crystal & symmetry & case & method & remark & result & experiment \\
\hline
Ta3NbC4 & Cmmm & (201) surface & r2SCAN & - & surface formation energy 1.67 J m⁻² & - \\
orthorhombic Tb$_{2}$ZrSe$_{5}$(011) surface & #62 & - & r2SCAN & - & surface formation energy 0.55 J m⁻² & - \\
orthorhombic YF$_{3}$ & - & - & Boltzmann equation in r2SCAN & - & fractional contribution of intermode tunnelling to κ$_{ph}$ at T = 300 K from the phonon Boltzmann equation in r2SCAN 12.00 %; κ$_{L}$ anisotropy (max/min) at 300 K from the r²SCAN phonon BTE 1.57; lattice contribution to the thermal conductivity along the least conducting axis at 300 K, calculated by solving the BTE with the r²SCAN functional 3.18 W/m·K; average frequency-normalised phonon broadening at 300 K at the r2SCAN level 2.5 %; r2SCAN BTE lattice thermal conductivity at 300 K, averaged over x, y and z 4.38 W/m·K & - \\
orthorhombic Hg$_{3}$I$_{2}$ & #43 & - & r2SCAN+D4 & - & enthalpy of formation -0.20 eV per atom & - \\
orthorhombic HfIrZn(011) surface & #63 & - & r2SCAN & - & surface formation energy 1.90 J m⁻² & - \\
tetragonal AgMg$_{2}$AlTe$_{4}$ & #121 & - & r2SCAN & - & volumetric mass density 4.46 g/cm³; energy above the convex hull of competing phases 5 meV atom⁻¹; cohesive energy (E$_{coh}$) 3.11 eV per atom & - \\
tetragonal Sc$_{4}$FeAl$_{3}$ & #123 & - & r2SCAN & - & bulk elastic modulus 81 GPa & - \\
tetragonal MnFeAl$_{4}$ & #123 & - & r2SCAN, from the optical spectrum & - & conduction-electron plasma energy 2.65 eV & - \\
monoclinic Ga$_{2}$Si$_{2}$O$_{7}$ & #15 & - & r2SCAN & - & volumetric mass density 4.20 g/cm³; energy above the convex hull of competing phases 27 meV atom⁻¹; cohesive energy (E$_{coh}$) 5.71 eV per atom & - \\
orthorhombic LaNi$_{5}$Ge$_{2}$(110) surface & #71 & nonmagnetic calculation & r2SCAN & - & work function 3.52 eV & - \\
BaZr5O11 & P21/c & - & r2SCANh & without LO-TO splitting & highest phonon wavenumber at q = 0 (without LO–TO splitting) 805 1/cm & - \\
ZrSnTe4 & Cmc21 & - & r2SCAN+rVV10 & - & volumetric mass density 6.20 g/cm³; energy above the convex hull of competing phases 7 meV atom⁻¹; cohesive energy (E$_{coh}$) 3.85 eV per atom & - \\
monoclinic BiScO$_{4}$ & #13 & nonmagnetic calculation & HSE06 & - & calculated E$_{gap}$ 2.79 eV & - \\
NdNiPt2Si & P4mm & - & anisotropic Eliashberg theory in r2SCAN & - & anisotropic Eliashberg T$_{c}$ (r2SCAN) 0.0 K & - \\
monoclinic MgNiGe$_{2}$O$_{6}$ & #15 & - & Boltzmann equation in r2SCAN & - & fractional contribution of intermode tunnelling to κ$_{ph}$ at T = 300 K from the phonon Boltzmann equation in r2SCAN 3.21 %; mean phonon Γ/ω at 300 K (r2SCAN BTE) 1.20 % & - \\
CuAg7 & P4/mmm & - & r2SCAN & - & hyperbolic window width ΔE 0.00 eV; CIE 1976 a,b chroma 11; L* 97; color coordinate a* -1; colour coordinate b* 11; lowest principal plasma energy 8.84 eV & - \\
rhombohedral Mg$_{3}$Al$_{2}$Se$_{6}$ & #166 & - & r2SCAN+rVV10 & - & bulk elastic modulus 43 GPa & - \\
tetragonal Ga$_{2}$MoO$_{6}$ & #136 & - & r2SCAN & - & shear modulus 104 GPa; Young's modulus of elasticity 269 GPa & - \\
monoclinic Sc$_{3}$ZrN$_{3}$ & #12 & - & r2SCAN & - & shear modulus 117 GPa & - \\
orthorhombic PrPdGa & #62 & - & Meep, on r2SCAN & - & dense-line contrast of the mask 94.6 %; best focus (BF) difference between two pitches on the photomask 10.5 nm & - \\
Ba3TaSb3O & Pnma & - & AMSET without the carriers' screening of phonons (r2SCAN's bands fitted to HSE06's, with spin-orbit coupling) & - & POP share of the total hole scattering rate at 600 K (pure crystal) 98 %; p-type power factor anisotropy at 600 K (AMSET, best-axis peak over worst-axis value at the same doping) 30.9; peak thermoelectric power factor (PF) for holes along the most favorable axis calculated with AMSET at 600 K 8.8 μW/(cm K²); AMSET electrical conductivity at 600 K for a hole concentration of 10¹⁹ cm⁻³ 8 S/cm; μ$_{p}$ from AMSET at 600 K and 10¹⁹ holes/cm³ 5 cm2/V·s & - \\
ordered CdTe₀.₂₅Se₀.₂₅S₀.₅ & I4̄ & - & HSE06 & - & enthalpy of formation -0.71 eV per atom & - \\
tetragonal AgCuAl$_{2}$S$_{4}$ & #121 & - & r2SCAN & - & volumetric mass density 3.73 g/cm³; energy above the convex hull of competing phases 39 meV atom⁻¹; cohesive energy (E$_{coh}$) 4.12 eV per atom & - \\
rhombohedral Ca$_{2}$Ni$_{7}$ & #166 & - & r2SCAN & the magnetic order is undecided & max. atomic moment 0.61 μB; spontaneous magnetization 0.28 T; absolute value of the spin polarization at E$_{F}$ 56 %; magnetic energy difference ΔE = E$_{other}$ − E$_{FM}$ (lowest-energy other order) 4 meV per magnetic atom & - \\
Hg3(AsO4)2 & Cmce & - & HSE06 & - & calculated E$_{gap}$ 2.57 eV & - \\
ZnAlBS4 & I-4 & - & strained cells' levels (r2SCAN, without spin-orbit coupling) & - & valence-band deformation potential 1.1 eV & - \\
tetragonal Y$_{3}$Ni$_{4}$B$_{4}$C$_{3}$ & #139 & - & r2SCAN & - & mean atomic volume 11.5 Å3/atom & volume = 11.59 Å³/atom (diffraction) \\
CaCoGeO4 & Pnma & - & r2SCAN+U & the magnetic order is undecided & max. atomic moment 2.64 μB; spontaneous magnetization 0.39 T; magnetic energy difference ΔE = E$_{other}$ − E$_{FM}$ (lowest-energy other order) 0.0 meV per magnetic atom & - \\
struvite-type TlMgAsO$_{4}$·6H$_{2}$O & - & - & r2SCAN+rVV10 & - & net spin moment 0.00 μB/atom & - \\
VSbO5 & C2/c & - & Meep, on r2SCAN+U with the gap of HSE06 & - & extinction ratio of the wire grid at 365 nm 0.0 dB; wire-grid polarizer transmittance at 365 nm 96 % & - \\
Er2Fe3Al & R-3m & - & r2SCAN+DMFT at 600 K with a fixed double counting, paramagnetic, with an assumed rate for phonons & - & ρ(T = 600 K) calculated within DMFT 112 μΩ-cm & - \\
TiTe5 & Cmcm & - & rev-vdW-DF2 & - & net spin moment 0.00 μB/atom & - \\